Computed values

CaNiPF (P4/nmm) was studied in DFT-PBEsol, where its phonon-limited electrical resistivity at 300 K in the lowest-resistivity direction equals 24.12 micro-ohm cm, its electrical resistivity anisotropy ratio (max/min) equals 265.89 and its resistivity of a square wire of width 8 nm at 300 K equals 32.0 micro-ohm cm. stannite copper manganese tin selenide was studied in DFT (r2SCAN), where its magnetic moment per atom equals 0.00 μB/atom. beryllium diboride (Cmcm) was studied in PBEsol, at 300 K with vibrations, where its PBEsol volume at 300 K including vibrational effects equals 7.70 Å³ per atom. Within r2SCAN+rVV10, ZnIn4SeS4 (R3m) is found to have a magnetic moment per atom of 0.00 μB/atom. Within r2SCAN, from the optical spectrum, Mg4Pt3Sb4 (P-43m) is found to have a ħω_p (Drude) of 3.32 eV. Within DFT (r2SCAN), CaCd2As2 (P-3m1) is found to have a formation enthalpy of -0.74 eV atom⁻¹. Within DFT (r2SCAN), Nb3Ir3As4 (R3m) is found to have a D_calc of 9.92 g/cm^3 and a cohesive energy of 5.64 eV atom⁻¹. perovskite cesium cadmium fluoride (gap: own, wavelength: 589, thickness: 500) was studied in r2SCAN with independent particles and r2SCAN's gap, at long wavelengths, where its static refractive index in the independent-particle approximation equals 1.61 and its independent-particle birefringence Δn in the long-wavelength limit equals 0.000. Within DFT (r2SCAN), MgBeC (P4/nmm) (remark: without LO-TO splitting) is found to have a highest Γ-point phonon frequency of 782 1/cm. Mg2ZnTeO6 (P-1) was studied in DFT (r2SCAN), where its formation enthalpy equals -2.04 eV atom⁻¹. Within r2SCAN+rVV10, rock-salt NaCl (remark: without LO-TO splitting) is found to have a highest Γ-point phonon frequency of 184 1/cm. Experiment gives NaCl (Fm-3m) a highest zone-centre phonon of 164 cm⁻¹ (film, far-infrared transmission). anti-NiAs-type MoH was studied in DFT (r2SCAN), where its smallest principal plasma frequency equals 3.84 eV, its maximum plasma frequency over all directions equals 6.80 eV, its rms Fermi velocity equals 4.65 10⁵ m/s, its resistivity scaling figure of merit ρ_0 × λ equals 9.7 10⁻¹⁶ Ω m², its resistivity times electron mean free path along the axis where the product is smallest equals 5.7 10⁻¹⁶ Ω m² and its resistivity times electron mean free path along the axis where the product is largest equals 14.8 10⁻¹⁶ Ω m². Within DFT-PBEsol, LuPtAu (I4mm) is found to have a volume per atom of 18.6 Å³ per atom. Rb2YF5 (Cmcm) was studied in DFT (r2SCAN), where its volume per atom equals 18.8 Å³ per atom. LaBiO2Te (I4mm) was studied in HSE06 with spin-orbit coupling, where its overall single-axis fraction of the CBM spin texture (HSE06) equals 50 %, its offset of the smallest direct gap above the band gap from the HSE06 hybrid functional with spin-orbit interaction equals 0.16 eV and its valley splitting at the valence band maximum (HSE06) equals 0.000 meV. Sc3Ti2N5 (R-3m) was studied in DFT (r2SCAN), where its volume per atom equals 10.5 Å³ per atom. Within hybrid DFT (HSE06), Cs2Al[B(OH)4](OH)4 (P4/n) is found to have a calculated band gap of 6.44 eV. PdGeS (P213) was studied in r2SCAN+rVV10, where its wavenumber of the softest optical phonon equals 115 1/cm and its ω_max(Γ) with LO–TO splitting equals 343 1/cm. Within r2SCAN, of the electrons alone, at long wavelengths, NaCuTe (P63/mmc) is found to have a birefringence of 0.693 and a real part of the refractive index of 2.766. Within PBE+U linear response, mean field, MnVTe2 (R-3m) (transition: Néel) is found to have a linear-response MFA antiferromagnetic transition temperature T_N of 185 K. MgZnTe2 (P-4m2) was studied in r2SCAN+rVV10, where its calculated band gap equals 2.11 eV. Within hybrid DFT (HSE06), Hg3BrF5 (Cm) is found to have a calculated band gap of 1.13 eV. La2SnS4 (Cc) was studied in r2SCAN+rVV10 (remark: without LO-TO splitting), where its highest Γ-point phonon frequency equals 284 1/cm. cesium bromodiiodide (R3m) was studied in G₀W₀@r2SCAN (with r2SCAN's spin-orbit coupling added), where its calculated lowest direct G₀W₀ quasiparticle gap including SOC equals 3.81 eV and its calculated offset of the smallest direct gap above the band gap in G0W0 with SOC equals 0.33 eV.